DFT results

## iron nickel germanide Fe₅Ni₆Ge in P4/mmm, #123
r2SCAN results
ΔE_f: -0.11 eV atom⁻¹

## RhIr4 in I4/m
r2SCAN results
ΔE_f: -0.02 eV atom⁻¹

## GaN₅O₁₄ in I-4, #82
HSE06+D3 results
ΔE_f: -0.38 eV atom⁻¹

## intermetallic Ni₁₃Ga₉ in C2/m, #12
r2SCAN results
ΔE_f: -0.37 eV atom⁻¹

## intermetallic YMgCu₁₀ in Pmmm, #47
r2SCAN results
ΔE_f: -0.10 eV atom⁻¹

## potassium mercury sulfide K₆HgS₄ in P6₃mc, #186
r2SCAN+rVV10 results
ΔE_f: -1.18 eV atom⁻¹

## spinel SnInCuS₄ in Imma, #74
r2SCAN+rVV10 results
ΔE_f: -0.61 eV atom⁻¹

## calcium molybdenum oxide Ca₃MoO₆ in P2₁/c, #14
r2SCAN+rVV10 results
ΔE_f: -2.99 eV atom⁻¹

## zirconium nitride Zr₂N in Pmmn, #59
r2SCAN results
ΔE_f: -1.30 eV atom⁻¹

## La2Co2Ag in Cmmm
r2SCAN results
ΔE_f: -0.09 eV atom⁻¹

## zinc beryllium sulfide Zn₃BeS₄ in R3m, #160
r2SCAN results
ΔE_f: -1.00 eV atom⁻¹

## barium calcium oxide BaCa₂O₃ in P-3m1, #164
r2SCAN results
ΔE_f: -2.98 eV atom⁻¹

## intermetallic Mo₇Cr in R-3m, #166
r2SCAN results
ΔE_f: 0.06 eV atom⁻¹

## A15 NiV₃
r2SCAN results
ΔE_f: -0.17 eV atom⁻¹

## lanthanum manganese nitride La₃MnN₅ in I4/mcm, #140
r2SCAN+rVV10 results
ΔE_f: -1.32 eV atom⁻¹

## intermetallic CsZnTl₄ in Immm, #71
r2SCAN results
ΔE_f: -0.10 eV atom⁻¹

## neodymium telluride Nd₂Te₅ in Cmcm, #63
r2SCAN+rVV10 results
ΔE_f: -1.31 eV atom⁻¹

## intermetallic MgPt₇ in Fm-3m, #225
r2SCAN results
ΔE_f: -0.35 eV atom⁻¹
experiment: formation enthalpy = -211.2 kJ/mol (powder, 298 K, solution calorimetry in liquid tin)

## uranium zirconium nitride U₃Zr₅N₈ in R-3m, #166
r2SCAN results
ΔE_f: -1.80 eV atom⁻¹

## ordered In₁.₇₅Al₀.₂₅Se₅ in Cm, #8
r2SCAN+rVV10 results
ΔE_f: -0.46 eV atom⁻¹

## Sc4PdZn3 in P4/mmm
r2SCAN results
ΔE_f: -0.54 eV atom⁻¹

## TiGeO4 in F-43m
r2SCAN results
ΔE_f: -2.45 eV atom⁻¹

## W2Ga in P-3m1
r2SCAN results
ΔE_f: 0.20 eV atom⁻¹

## intermetallic CsTl₄Bi₂ in Cmmm, #65
r2SCAN+rVV10 results
ΔE_f: -0.15 eV atom⁻¹

## In₁₂Sb₃AsO₂₈ in C2/m, #12
HSE06 results
ΔE_f: -1.51 eV atom⁻¹

## CuSbP₂Te₆ in R-3, #148
r2SCAN+rVV10 results
ΔE_f: 0.06 eV atom⁻¹

## lanthanum niobium oxide La₅Nb₂O₁₂ in C2/m, #12
r2SCAN results
ΔE_f: -3.52 eV atom⁻¹

## intermetallic HfNi₂Al₅ in I4/mmm, #139
r2SCAN results
ΔE_f: -0.58 eV atom⁻¹

## intermetallic Nb₄Au in R-3m, #166
r2SCAN results
ΔE_f: 0.05 eV atom⁻¹

## calcium iron oxide Ca₂Fe₇O₁₁ in C2/m, #12
r2SCAN+U+rVV10 results
ΔE_f: -1.98 eV atom⁻¹

## antiferrodistortive TiSrO₃
r2SCAN results
ΔE_f: -3.45 eV atom⁻¹
experiment: TiSrO3 (Pm-3m): formation enthalpy = -1672.4 kJ/mol, or -3.4666 eV/atom (298 K)

## HfSbTe in Immm, #71
r2SCAN results
ΔE_f: -0.74 eV atom⁻¹